Calculated properties

Within DFT (PBEsol), Si2GeSn (Pmm2) (+3% shear strain between [100] and [001]) is found to have a wavenumber of the lowest-lying optical phonon at the Brillouin zone centre (negative if imaginary) of 72.75 cm-1.
Measurements on AlN (F-43m) find a smallest direct gap of 5.93 eV (film, spectroscopic ellipsometry). Within r2SCAN0, layered hexagonal aluminum nitride (P6_3/mmc) (started as P63/mmc) is found to have a calculated direct gap Eg,dir of 5.790 eV.
YMn3V3Ge6 (P6mm) was studied in DFT (PBEsol), where its ρ equals 7.427 g/cc, its mean nearest-neighbour distance equals 2.534 Å, its lattice parameter a equals 5.153 Å, its unit-cell parameter c equals 8.190 Å and its average of the 10 shortest interatomic distances from the V site equals 2.600 Å.
Within PET-OMAD-S (machine-learned potential), HgPbO3 (R32) (-2% biaxial strain in the (0001) plane) is found to have an energy relative to the unstrained structure of 6.250 meV per atom and an average in-plane stress (σxx + σyy)/2 (tensile > 0) of -3.468 GPa.
Sr2PbTiO6 (P4/mmm) was studied in DFT (PBE), where its atomic volume equals 14.1 Å^3/atom.
niobium was studied in WC, where its N(E) within ~0.2 eV of EF equals 1.480 states/eV per atom and its ⟨vF⟩ equals 5.737 10⁵ m/s.
As measured, unstrained Na4SiO4 (P-1) has a volume of 12.71 Å³/atom (diffraction). Na4SiO4 (P-1) (-1% uniaxial strain along [010]) was studied in PET-OMat-S (machine-learned potential), where its atomic volume equals 13.1 Å^3/atom.
Within DFT (PBE), Ca2RuNbO6 (I4/m) is found to have a ρ of 5.072 g/cc, a mean nearest-neighbour distance of 2.085 Å, a lattice parameter a of 5.512 Å, a unit-cell parameter c of 7.977 Å and an average of the 12 shortest interatomic distances from the Ca site of 2.792 Å.